DFT results

formula, space group, system, functional, remark, result, expt.
rhombohedral GdKTe2, R-3m, -, PBEsol, -, unit cell dimension a 4.462 angstrom; lattice parameter c 24.27 angstrom; D_calc 5.376 g/cm3; avg. NN distance rNN 3.188 angstrom; minimum first-shell coordination distance d_min of Te 3.092 angstrom; longest center-to-vertex distance in the Te coordination polyhedron 3.477 angstrom, "a = 4.497, c = 24.433 Å (diffraction)"
MnPtNiAl, F-43m, at 4 GPa, PBEsol, -, calculated E_gap 0.00 eV, -
Cs2US4, I4/mmm, -, HSE06, -, calculated lowest direct band-gap energy E_dir 1.515 eV; mh* (harmonic average over directions) 0.482 m_0; G_VRH 12.44 GPa; modulus of elasticity (Hill average) 32.06 GPa; elastic modulus C11 85.34 GPa; elastic modulus C12 10.89 GPa, -
tetragonal ScLiK2Br6, I4/m, -, r²SCAN, -, V/N 29.6 Å^3/atom, -
Sb4SSe3Te2, R3m, -, r²SCAN+D3(BJ), -, formation enthalpy -0.21 eV/atom, -
hexagonal NiCo3, P63/mmc, -, TPSS, -, formation enthalpy -0.03 eV/atom, -
triclinic C12H12N2Te2, P-1, at 1 GPa, HSE06+D3(BJ), doubtful: the cell isn't fully relaxed, V/N 10.4 Å^3/atom, "C12H12N2Te2 (P-1) at ambient pressure: volume 11.63 Å³/atom (93 K, diffraction)"
trigonal ordered In0.5Al0.5As, P3m1, -, GW (G₀W₀@HSE06), -, calculated lowest direct band-gap energy E_dir 1.671 eV, -
orthorhombic Sc4Cu4Se7S, Imm2, on the lattice of Cu4In4Se7S, WC, -, calculated E_gap 1.17 eV, -
ilmenite-type TiZnO3, -, -, HSE06, -, calculated E_gap 4.75 eV, band gap 3.1 eV
Ti3Ru2Cu, I4/mmm, I4/mmm order with 67% unlike pairs, rSCAN, doubtful: it includes the strain energy of another functional's geometry, formation enthalpy -0.54 eV/atom, -
orthorhombic ordered NbSn1.5Ge0.5, Fdd2, -, PET-MAD-S 1.6 (machine-learned potential), -, bulk modulus B0 105 GPa, -
rhombohedral Ti3Al4C6, R-3m, -, r²SCAN, -, calculated E_gap 0.00 eV, -
monoclinic Ga2In2S5Se, C2, -, SCAN, -, me* 0.08 m_0, -
tetragonal CuRh4Mo, I422, -, PBEsol, -, V/N 14.1 Å^3/atom, -
BaSr2RuSb2O6, P3m1, -, PBEsol+DMFT, -, largest paramagnetic-state d-shell local moment at long times 0.050 μ_B; largest instantaneous d-shell magnetic moment 1.016 μ_B; mass enhancement factor 1.039, -
tetragonal CS2, P42/mnm, -, rVV10, -, minimum optical phonon frequency ω_min at the Γ point (imaginary modes negative) 58.56 cm-1, -
MnGe2F6, P-1, -, GW (G₀W₀@HSE06), -, calculated E_gap 6.57 eV, -
Sc6Ru3Ir2, Immm, -, PBEsol, -, formation enthalpy -0.63 eV/atom, -
La4RhAg3, Pmm2, -, PET-MAD-S 1.6 (machine-learned potential), -, formation enthalpy -0.40 eV/atom, -
WPt2Co, Cmcm, on the lattice of WRh2Co, r²SCAN, -, mean density of states in a window of roughly ±0.2 eV centred on EF 0.823 states/eV per atom; spin polarisation near the Fermi level -10.43 %; maximum local spin moment 1.215 μ_B, -
delafossite AgAlO2, R-3m, +0.75% uniaxial strain along [11-20], WC, doubtful, mh* (harmonic average over directions) 1.211 m_0, -
HgSiSbAs, I212121, -, MS2, -, calculated E_gap 0.00 eV, -
Ti2MoNi, Fm-3m, -, LDA, -, mean density of states in a window of roughly ±0.2 eV centred on EF 0.543 states/eV per atom; average electron speed at the Fermi level 3.285 10⁵ m/s, -
monoclinic RuCa3O6, C2/m, -, PBEsol, -, magnetic moment per atom 0.20 μ_B/atom, -
K2RbAsF6, Fm-3m, -, G0W0+BSE, -, median optical transition energy E_med 9.609 eV, -
trigonal Ti2VSi3C6, P3m1, -, rSCAN, -, mean density of states in a window of roughly ±0.4 eV centred on EF 0.279 states/eV per atom, -
hexagonal SiW2AlC2, P63/mmc, -, TM, -, V/N 11.3 Å^3/atom, -
monoclinic ordered Mo0.25W0.75Te2, Pm, -, r²SCAN+D3(BJ), -, mean density of states in a window of roughly ±0.4 eV centred on EF 0.236 states/eV per atom, -
monoclinic C10H4Br4N2, Cc, at 2 GPa, r²SCAN+D3(BJ)-ATM, doubtful, mh* (harmonic average over directions) 9.091 m_0, -
Au8Zn2Al, C2/m, -, PBEsol, -, average of the 12 shortest interatomic distances from the Al site 2.848 angstrom, -
monoclinic C7H4NiO2S7, C2/c, at 2 GPa, r²SCAN+D3(BJ), without LO-TO splitting, highest phonon wavenumber at q = 0 (without LO–TO splitting) 3152 cm-1, -